DFT (PBEsol) predicts that a Co3Fe(0 0 1) slab (C2/c, no. 15) (4.0 Å thick film) has a net magnetic moment of 1.90 μB per atom.
DFT (PBE) predicts that L10 PtNi has a net magnetic moment of 0.54 μB per atom. When Ni0.5Pt0.5 (alloy, Fm-3m) is measured, the saturation moment per atom is 0.22 μB (average moment per atom).
DFT (PBEsol) gives the (100) surface of CaCoNiAs2 (I-4m2) (4.0 Å film) a net magnetic moment of 0.00 μB per atom.
WC gives Cu4Co (C2/m, no. 12) a net magnetic moment of 0.29 μB per atom.